When InBi [P6_3mc, hexagonal] is calculated with r2SCAN meta-GGA, the cell volume per atom is 38.6 Å³/atom. As measured, InBi (P4/nmm) has a volume of 29.88 Å³/atom (diffraction). When NbMoW6 [Pmmm] is calculated with PET-OMat-S (machine-learned potential), the cell volume per atom is 16.3 Å³/atom. When HfNiSi2 [P21/m] is calculated with r2SCAN meta-GGA, the cell volume per atom is 14.2 Å³/atom. We ran SevenNet-0 (machine-learned potential) on Zn4PS2Cl [I4/mmm, tetragonal] and found that its cell volume per atom is 18.3 Å³/atom. When Ru4Ag2CuNi5 [Cm] is calculated with PET-OMat-S (machine-learned potential), the cell volume per atom is 13.2 Å³/atom. When La2IrRh2Hg [C2/m, monoclinic] is calculated with PET-MAD-S 1.6 (machine-learned potential), the cell volume per atom is 20.2 Å³/atom. We ran MS0 on KPrS2 [R-3m, rhombohedral] and found that its cell volume per atom is 28.0 Å³/atom. Experimentally, it has a volume of 27.77 Å³/atom (302 K, diffraction). We ran DFT (PBEsol) on BeZnGe2As4 [I-42m, tetragonal] and found that its cell volume per atom is 20.9 Å³/atom. We ran r2SCAN meta-GGA on ordered In0.2Al0.8N [I-4, tetragonal] and found that its cell volume per atom is 11.3 Å³/atom. We ran HSE06 hybrid DFT on MgCd5S2Se4 [Cm, monoclinic] and found that its cell volume per atom is 27.3 Å³/atom. We ran PET-OMat-S (machine-learned potential) on YbGa [Pm-3m, cubic] and found that its cell volume per atom is 21.9 Å³/atom. As measured, YbGa (P4/mmm) has a volume of 22.97 Å³/atom (diffraction). When Li10ZnAgCu2 [C2] is calculated with vdW-DF-C09, the cell volume per atom is 15.1 Å³/atom. When Ta3Al2 [P4/mbm, tetragonal] is calculated with EAM (force field), the cell volume per atom is 17.5 Å³/atom. We ran r2SCAN meta-GGA on CaRuO3 [R-3c, rhombohedral] (remark: doubtful) and found that its cell volume per atom is 11.4 Å³/atom. Experimentally, CaRuO3 (Pnma) has a volume of 11.29 Å³/atom (diffraction). We ran vdW-DF3-opt2 on MgGa8 [I4/mmm, tetragonal] and found that its cell volume per atom is 18.5 Å³/atom. When TiNi3Zn2 [P4/mmm, tetragonal] is calculated with r2SCAN meta-GGA, the cell volume per atom is 12.1 Å³/atom.